Calculated properties

## Al2 Ba2 Ge1 Si1 (space group Imm2)
r²SCAN+rVV10 results
density ρ: 4.27 g cm⁻³
E_hull (compound itself excluded from the hull): 1 meV/atom
cohesive energy (E_coh): 4.00 eV atom⁻¹
electronic DOS g(E_F): 0.47 per eV per atom

## Ir1 Li1 Sn1 (space group Cmcm)
r2SCAN meta-GGA results
formation energy per atom: -0.34 eV atom⁻¹

## antimony trifluoride (space group P6_3)
HSE06 hybrid DFT results
calculated electronic band gap: 5.74 eV
lab value: SbF3 (Ama2): optical gap 4.3 eV (UV-vis-NIR absorption edge)

## B2 ZrCu
r2SCAN meta-GGA results
magnetization M: 0.39 μB per atom

## Br1 F7 Ge1 (space group Amm2)
r²SCAN+rVV10 results
calculated direct gap E_g^dir: 3.19 eV

## C1 O5 Sb2 (space group C222_1)
r2SCAN meta-GGA results
electronic part of the relative permittivity (ε_el): 5.63

## Ba9H4F14 (space group I4mm)
HSE06 hybrid DFT results
calculated electronic band gap: 4.91 eV

## Ti2O3(OH)2·2H2O (space group Fmm2)
the Bethe-Salpeter equation (on r²SCAN's bands) results
BSE binding energy of the lowest singlet exciton: 1.170 eV
energy offset ΔE of the lowest optically bright exciton from the lowest singlet state: 81 meV
splitting between the lowest singlet and the first non-dark singlet: 81 meV
total oscillator strength f_tot of the first bright exciton: 2.81 per nm³
first bright exciton's oscillator strength in its most strongly absorbed polarisation: 8.4 per nm³
E(S_1) − E(T_1): 218.9 meV

## Pb1 Te1 Th1 (space group I4/mmm)
r²SCAN+rVV10 results
volume: 30.3 Å³ per atom

## Ca1 O2 Pt1 (space group P4/mmm)
r2SCAN meta-GGA results
density ρ: 8.53 g cm⁻³
E_hull (compound itself excluded from the hull): 247 meV/atom
cohesive energy (E_coh): 5.05 eV atom⁻¹
electronic DOS g(E_F): 0.34 per eV per atom

## La1 Pt2 Sb2 Sr1 (space group Imm2)
r2SCAN meta-GGA results
density ρ: 9.06 g cm⁻³
E_hull (compound itself excluded from the hull): 26 meV/atom
cohesive energy (E_coh): 4.89 eV atom⁻¹
electronic DOS g(E_F): 0.43 per eV per atom

## Ba1 Ca3 H12 Rh3 (space group R-3m)
DFT (PBEsol) results
calculated electronic band gap: 0.00 eV